Simulation summary

formula & space group & case & functional & result & experiment \\
\hline
Bi3SI3 & P21/m, monoclinic & - & HSE06 & calculated least direct gap 1.45 eV & - \\
TiMg2SiO6 & R-3, rhombohedral & - & HSE06 & calculated least direct gap 5.47 eV; density 3.87 g/cm³; energy above competing phases 94 meV/atom & - \\
antifluorite K2O & Fm-3m & - & HSE06 & calculated band gap 3.15 eV & - \\
barium hexafluoropalladate & R-3, rhombohedral & - & r2SCAN & formation energy -2.62 eV per atom & - \\
Ta2LiNaN4 & R-3m, rhombohedral & - & r2SCAN & volume 11.1 Å³ per atom & - \\
CsGeI3 & R3m & - & DD-r²SCANH with spin-orbit coupling & calculated band gap 1.18 eV & band gap 1.63 eV \\
Ca2H2(CN2) & P-3m1 & - & r²SCAN+rVV10 & lowest optical vibration at Γ 94 cm⁻¹; highest vibration at Γ, with the longitudinal shift 2209 cm⁻¹ & - \\
AlPt2Tm & Fm-3m, cubic & element: Al & r2SCAN & mean screening shift of Al 2p3/2 0.24 eV & - \\
strontium magnesium niobate & P-3m1, trigonal & - & r2SCAN & magnetic moment 0.00 μB per atom & - \\
AgLaO2 & P21/c, monoclinic & - & r2SCAN & electron effective mass 0.79 electron masses & - \\
zinc rhodium oxide & Fd-3m, cubic & - & evGW0 from r²SCAN & least direct gap by evGW0 2.57 eV & band gap 2.1 eV (normal spinel, approximate; ligand-field gap) \\
YNdSbTe3 & P4/nmm, tetragonal & - & r²SCAN+rVV10 & density 6.97 g/cm³; energy above competing phases 45 meV/atom; states at Fermi level 0.16 per eV per atom & - \\
In2AgNa3 & Fd-3m, cubic & - & r2SCAN & magnetic moment 0.00 μB per atom & - \\
AgIO4 & I41/a & - & r²SCAN+D4 & density 5.92 g/cm³; energy above competing phases 140 meV/atom & density 5.68 g/cm³ (tetragonal) \\
Ti5Te4 & I4/m, tetragonal & - & r²SCAN, from the optical spectrum & plasma energy of the free electrons 2.26 eV & - \\
Sr3H4S5 & P-3m1, trigonal & - & r²SCAN+rVV10 & formation energy -1.28 eV per atom & - \\
CeLi2Br2Cl4 & C2/m, monoclinic & spin polarization neglected & r²SCAN+rVV10 & formation energy -2.04 eV per atom & - \\
AlGaPd2 & Fm-3m, cubic & - & PBEsol & magnetic moment 0.00 μB per atom & - \\
Ruddlesden-Popper Ba2ZrO4 & I4/mmm & - & HSE06+D3 & calculated band gap 4.64 eV & - \\
cesium hexafluoroplatinate(IV) & P-3m1, trigonal & - & r2SCAN & electronic permittivity 2.46; lowest optical vibration at Γ 58 cm⁻¹; highest vibration at Γ, with the longitudinal shift 593 cm⁻¹ & - \\
sodium trichloride & Pnma, orthorhombic & - & r2SCAN & density 2.25 g/cm³; energy above competing phases 72 meV/atom; cohesive energy 2.27 eV/atom & - \\
sodium bismuth sulfide & I41/amd, tetragonal & - & r²SCAN+rVV10 & hole mass in the heaviest direction 1.74 mₑ; holes' distance to the next band at their edge 0.59 eV; electrons' least distance to the next band, among the states near their edge 0.00 eV; holes' least distance to the next band, among the states near their edge 0.26 eV; mean mass of the heavier carrier 0.17 mₑ & - \\
CoNbBaAs2 & I-4m2, tetragonal & - & r2SCAN & magnetic moment 0.00 μB per atom & - \\
perite BiPbO2Cl & - & - & HSE06 & calculated band gap 3.16 eV & optical gap 2.45 eV (at an unstated temperature, by diffuse reflectance, on a powder) \\